Simulation summary

Compound, Space group, Case, Theory, Remark, Result, experimental value
monoclinic BaGa4Se7, "Pc, #7", -, revPBE+D3, -, volume 25.7 Å³ per atom, "volume 26.01 Å³/atom (93 K, diffraction)"
rutile-type MgH2, -, -, GGA-PBE, -, energy of formation -0.18 eV per atom, "formation enthalpy -75.3 kJ/mol, or -0.26 eV/atom (298.15 K)"
C15 ZrZn2, Fd-3m, -, B3LYP, -, spin moment of Zr 0.65 μB, -
fluorite-type SrCl2, Fm-3m, -, RPBE, without LO-TO splitting, top optical phonon 159 cm⁻¹, -
thenardite-type Cd2SiO4, -, -, "vdW-DF3-opt2, Reuss's bound, as under hydrostatic pressure", -, bulk modulus 115 GPa, "bulk modulus 119.2 GPa (single crystal, 298 K, single-crystal X-ray diffraction in a diamond-anvil cell to 9.51 GPa)"
cassiterite (SnO2), -, -, "PET-OMAD, harmonic, on a structure that the potential relaxed and DFT didn't", without LO-TO splitting, top optical phonon 724 cm⁻¹, "highest zone-centre phonon 777 cm⁻¹ (rutile, single crystal, B2g mode)"
rock-salt PbTe, "Fm-3m, #225", -, optB86b-vdW, -, longitudinal speed of sound 3.08 km/s; transverse speed of sound 1.79 km/s; Debye temperature 171 K, "longitudinal speed of sound 2900 m/s (NaCl type), transverse speed of sound 1600 m/s, or 1.6 km/s (NaCl type), Debye temperature 176.9 K (from elastic constants, ultrasonic pulse echo)"
rock-salt SmTe, "Fm-3m, #225", 4f electrons not frozen in the core, GGA-PBEsol, -, elastic constant C33 120 GPa; elastic constant C44 14.4 GPa; elastic constant C66 14.4 GPa, -